Simulation summary

crystal, space group, theory, remark, result, lab value
Fe8Co3Ni, P-3m1, r2SCAN meta-GGA, -, largest atomic moment 2.86 μB; magnetisation 2.41 T; size of the spin polarisation at Fermi level 47 %; lead of parallel spins over the best other order 205 meV per magnetic atom, -
Co3B4, P-4m2, r2SCAN meta-GGA, -, largest atomic moment 1.30 μB; magnetisation 0.00 T; size of the spin polarisation at Fermi level 0.00 %; lead of parallel spins over the best other order -64 meV per magnetic atom, -
lead iron tantalate (Pb₂FeTaO₆), "I4mm, #107", HSE06 hybrid DFT, -, largest atomic moment 3.86 μB; magnetisation 0.00 T; lead of parallel spins over the best other order -7 meV per magnetic atom, "Pb2FeTaO6 (alloy, R3m): ordered moment 3.08 μB (for Fe, 10 K, neutron powder diffraction)"
C4 Co1 Sc3, "Immm, #71", r2SCAN meta-GGA, the magnetic order is undecided, largest atomic moment 0.60 μB; magnetisation 0.00 T; size of the spin polarisation at Fermi level 0.00 %; lead of parallel spins over the best other order -7.2 meV per magnetic atom, -
O6 Ru1 Ti2, "P4₂/mnm, #136", r2SCAN+U, -, largest atomic moment 1.19 μB; magnetisation 0.00 T; lead of parallel spins over the best other order -6 meV per magnetic atom, -
Mg3 O5 W1, "C2/m, #12", r2SCAN+U, -, largest atomic moment 0.93 μB; magnetisation 0.00 T; lead of parallel spins over the best other order -3 meV per magnetic atom, -
Cl14 Co7 O12 Si6, "P3, #143", r2SCAN+U+rVV10, -, largest atomic moment 2.66 μB; magnetisation 0.00 T; lead of parallel spins over the best other order -1 meV per magnetic atom, -
Mn1 S2 Zn1, "I-42d, #122", r2SCAN meta-GGA, -, largest atomic moment 4.13 μB; magnetisation 0.00 T; lead of parallel spins over the best other order -113 meV per magnetic atom, -
Al2 Cr3 Ge4, "Pmmn, #59", r2SCAN meta-GGA, the magnetic order is undecided, largest atomic moment 2.41 μB; magnetisation 0.58 T; size of the spin polarisation at Fermi level 51 %; lead of parallel spins over the best other order 1 meV per magnetic atom, -
SrFe2O4, P21/c, r2SCAN meta-GGA, -, largest atomic moment 3.49 μB; magnetisation 0.00 T; lead of parallel spins over the best other order -433 meV per magnetic atom, -
Mg3VS4, R-3m, r2SCAN+rVV10, -, largest atomic moment 2.39 μB; magnetisation 0.00 T; lead of parallel spins over the best other order -105 meV per magnetic atom, -
Zn3CoTe4, P-43m, r2SCAN+rVV10, -, largest atomic moment 2.31 μB; magnetisation 0.00 T; lead of parallel spins over the best other order -42 meV per magnetic atom, -
rhenium trioxide (ReO₃), "P6/mmm, #191", r2SCAN meta-GGA, the magnetic order is undecided, largest atomic moment 0.15 μB; magnetisation 0.07 T; size of the spin polarisation at Fermi level 67 %; lead of parallel spins over the best other order -1 meV per magnetic atom, -
Ho3 O7 Os1, "C222₁, #20", r2SCAN meta-GGA, 4f moments left out, largest atomic moment 1.34 μB; magnetisation 0.00 T; lead of parallel spins over the best other order -41 meV per magnetic atom, -
Fe1 Ni1 Pt1, "Imm2, #44", r2SCAN meta-GGA, -, largest atomic moment 3.24 μB; magnetisation 1.26 T; size of the spin polarisation at Fermi level 44 %; lead of parallel spins over the best other order 57 meV per magnetic atom, -
Mn2Co, P-3m1, r2SCAN meta-GGA, -, largest atomic moment 3.33 μB; magnetisation 0.00 T; size of the spin polarisation at Fermi level 0.00 %; lead of parallel spins over the best other order -121 meV per magnetic atom, -